Computed values

[HSEsol] Sn2Si3C4Ge (R3m), at 3 GPa: calculated E_gap = 0.0 eV
[r²SCAN] tetragonal InCuNi2 (P4/mmm) (remark: without LO-TO splitting): highest-frequency Γ mode without LO–TO splitting = 247 cm⁻¹
[PET-OMat-S (machine-learned potential)] R-phase BFO, +2% biaxial strain in the (10-10) plane, other dimensions held (remark: without LO-TO splitting): highest-frequency Γ mode without LO–TO splitting = 596 cm⁻¹; vs lab value: unstrained BiFeO3 (rhombohedral R3c): highest zone-centre phonon = 525 cm⁻¹ (bulk sample, E mode, Raman spectroscopy)
[HSE06] stannite-type CdCu2SiTe4, -1% uniaxial strain along [100] (remark: without LO-TO splitting): highest-frequency Γ mode without LO–TO splitting = 369 cm⁻¹
[r²SCAN+rVV10] monoclinic Ca2SrBaS8 (P2): mean atomic volume = 25 Å³ per atom
[SOGGA] monoclinic In2Ga4N4SbP (Cm): mean atomic volume = 16 Å³ per atom
[r²SCAN] tetragonal CuMn2Ge (P4/mmm): net magnetic moment μ = 1.6 Bohr magnetons per atom
[MACE-MPA-0 (machine-learned potential)] orthorhombic WRuCo4Si4 (Cmmm) (remark: doubtful: the cell and its end members may not have kept one structure): mixing enthalpy with respect to I4/mmm Co2WSi2 and I4/mmm Co2RuSi2 = 25.28 meV per atom
[PBEsol] CdIr2Sn2 (P-3m1): mean atomic volume = 19 Å³ per atom
[MACE-MPA-0 (machine-learned potential)] cubic FeRuNbSc (F-43m): K0 = 186 GPa
[SevenNet-l3i5 (machine-learned potential)] monoclinic In3MgBa2 (Cm), -0.75% biaxial strain in the (001) plane (remark: without LO-TO splitting): highest-frequency Γ mode without LO–TO splitting = 188 cm⁻¹
[HSE03] Sc6As3TeSe2 (C2/m): mean density of states in a window of roughly ±0.4 eV centred on EF = 0.371 states/eV per atom, mixing enthalpy with respect to R-3m Sc2AsSe and R-3m Sc2AsTe = 12.64 meV per atom
[PBEsol] tetragonal Al2GaN3 (I4/mmm), -2.4% biaxial strain in the (001) plane, other dimensions held: calculated E_gap = 2.8 eV; vs lab value: Al2GaN3 (alloy, P63mc): band gap = 4.87 eV (film, optical transmittance and reflectance)
[PBEsol] tetragonal CoAg2Br4 (I-42m): calculated E_gap = 0.6 eV
[HSE06] cubic Ni3Sb (Pm-3m) (remark: doubtful: it includes the strain energy of another functional's geometry): ΔHf = -0.1 eV/atom; vs lab value: Ni3Sb (δ, Pmmn): formation enthalpy = -75.3 kJ/mol, or -0.195 eV/atom
[PBEsol] tetragonal Mg2LiKAs2 (P4mm) (remark: without LO-TO splitting): highest-frequency Γ mode without LO–TO splitting = 317 cm⁻¹